With r2SCAN+rVV10, we obtain for cubic CaVO3 (Pm-3m) a total magnetic moment per atom of 0.19 μ_B/atom.
With hybrid DFT (HSE06), we obtain for Ca1 Mg1 O6 Sn2 (Pmn21) a calculated direct band gap of 4.015 eV.
With MS-PBEl, we obtain for Bi1 In2 S4 (Imma) (+4.5% uniaxial strain along [010]) a calculated E_gap of 0.00 eV.
Calculations on C1 Cl6 Ga4 O1 (R3m) with rev-vdW-DF2 yield a formation energy of -0.87 eV/atom.
With DFT (r2SCAN), we obtain for Ba1 Ge2 Ni1 Sn1 (I4mm) a mean density of states in a window of roughly ±0.2 eV centred on EF of 0.369 states/eV per atom.
Calculations on a freestanding sheet of Ga1 In1 S1 Se1 (+1.5% biaxial strain in its plane) with DFT (LDA) yield a calculated E_gap of 1.60 eV.
Calculations on CB4Cl6O (R3m) (at 1 GPa) with r2SCAN+D3(BJ) yield a lowest ω_opt(Γ) (< 0 if imaginary) of 38.63 1/cm.
With r2SCAN+rVV10, we obtain for Al3Ga4N4P3 (Imm2) (+4.5% uniaxial strain along [010], other dimensions held) a strain energy of 22.05 meV per atom and a uniaxial tensile stress (negative in compression) of 10.37 GPa.
With rVV10, we obtain for Nb1 Se2 (Pa-3) a K0 of 95 GPa. In experiments on Nb1 Se2 (P63/mmc), the bulk modulus is 41 GPa.
Calculations on In3 Lu3 S4 Se2 (P1) with DFT-PBEsol yield a lowest ω_opt(Γ) (< 0 if imaginary) of 16.57 1/cm.
With DFT-PBEsol, we obtain for ScAg5As (P4/mmm) a V/N of 18.6 A^3/atom.
Calculations on B1 Mn1 (Cmcm) with DFT (LDA) yield a mean density of states in a window of roughly ±0.2 eV centred on EF of 0.491 states/eV per atom, an average band velocity magnitude at EF of 3.045 10⁵ m/s and a spin polarization around the Fermi energy of 7.68 %.
With DFT-PBEsol, we obtain for B4 Hf3 (Immm) (at 15 GPa) a V/N of 10.7 A^3/atom.
Calculations on Br2 Cl4 Se1 Tl2 (I4/mmm) (+1.5% biaxial strain in the (001) plane) with DFT (r2SCAN) yield a directional harmonic mean hole mass ⟨1/mh*⟩⁻¹ of 2.174 m_e, a strain energy of 0.838 meV per atom and an average in-plane stress (σxx + σyy)/2 (tensile > 0) of 0.367 GPa.
With r2SCAN+D4, we obtain for C5H10N10O2 (P-1) a directional harmonic mean hole mass ⟨1/mh*⟩⁻¹ of 4.430 m_e.
With DFT (r2SCAN), we obtain for Hg3 Mg1 Se3 Te1 (P3m1) a V/N of 30.3 A^3/atom.
Calculations on Sc2FeZn4Ge2 (I4/mmm) (spins alternating (101) planes) with DFT (r2SCAN) yield a mean density of states in a window of roughly ±0.4 eV centred on EF of 0.372 states/eV per atom, a maximum local spin moment of 2.568 Bohr magnetons and an energy relative to the ferromagnetically initialized state of 80.92 meV per Fe atom.
Calculations on EuGe2-type BaSi2 (+0.8% uniaxial strain along [11-20]) with DFT-PBEsol yield a mean density of states in a window of roughly ±0.2 eV centred on EF of 0.373 states/eV per atom, an average band velocity magnitude at EF of 5.958 10⁵ m/s, a strain energy of 0.481 meV per atom and a uniaxial tensile stress (negative in compression) of 0.664 GPa.
Calculations on TiMo5 (Cmmm) with vdW-DF3-opt1 yield a mean density of states in a window of roughly ±0.2 eV centred on EF of 0.479 states/eV per atom.
Calculations on Br6 Ca1 La1 Na1 (P3) with PET-MAD-S 1.6 (machine-learned potential) (remark: without LO-TO splitting) yield a highest phonon wavenumber at q = 0 (without LO–TO splitting) of 155 1/cm.
With hybrid DFT (HSE06), we obtain for In5Al3P4Sb4 (R3m) (+0.8% biaxial strain in the (0001) plane) a calculated E_gap of 0.22 eV.
With SevenNet-l3i5 (machine-learned potential), we obtain for Ni4 U1 Zn1 (F-43m) (+0.8% biaxial strain in the (001) plane) a strain energy of 0.818 meV per atom and an average in-plane stress (σxx + σyy)/2 (tensile > 0) of 1.211 GPa.
Calculations on ordered Sn0.5Ge0.5Se (Pm) (+0.75% uniaxial strain along [010]) with rev-vdW-DF2 yield a directional harmonic mean hole mass ⟨1/mh*⟩⁻¹ of 0.364 m_e, a strain energy of 0.207 meV per atom and a uniaxial tensile stress (negative in compression) of 0.349 GPa.
With HSE12s, we obtain for Al2 Sr2 Te5 (P-3m1) (on the lattice of Ca2Al2Te5) a calculated E_gap of 1.04 eV.
With optPBE-vdW, we obtain for LaVSe4 (I41/a) a formation energy of -1.09 eV/atom.
Calculations on Cu1 Pt4 Zn3 (I4/mmm) with PET-OMat-S (machine-learned potential) yield a C44 of 81.89 GPa, a νH of 0.344, a vL (polycrystal) of 4.148 km s⁻¹, a speed of sound (shear waves, polycrystal) of 2.021 km s⁻¹ and a θD from the mean sound velocity of 277.9 K.
Calculations on AuAg2Sn2 (Pmma) with DFT (r2SCAN) yield a formation energy of 0.08 eV/atom.
With AM05, we obtain for C2 Ca1 (I4/mmm) (+3% biaxial strain in the (001) plane) a V/N of 16.5 A^3/atom. When unstrained C2 Ca1 (P-1) is measured, the volume is 16.32 Å³/atom (diffraction).
With DFT-PBEsol, we obtain for Sc8Si (I4/mmm) (on the lattice of Hf8Si) a C33 of 103.8 GPa, a C44 of 45.31 GPa, a νH of 0.319, a vL (polycrystal) of 5.913 km s⁻¹, a speed of sound (shear waves, polycrystal) of 3.052 km s⁻¹ and a θD from the mean sound velocity of 373.2 K.
Calculations on S8 Sn2 Ti1 V1 (P-3m1) with DFT (r2SCAN) (remark: doubtful: it includes the strain energy of another functional's geometry) yield a formation energy of -0.84 eV/atom.
With TM, we obtain for Hf2 Ir2 Zn1 (P4/mbm) a mean density of states in a window of roughly ±0.2 eV centred on EF of 0.697 states/eV per atom.
Calculations on Fe1 N4 Ru1 (P21212) with DFT (r2SCAN) yield an a-axis length of 3.936 Å, a lattice constant b of 4.758 Å, a unit-cell edge length c of 5.313 Å, a density of 7.106 g/cc and an average nearest-neighbor distance of 1.550 Å.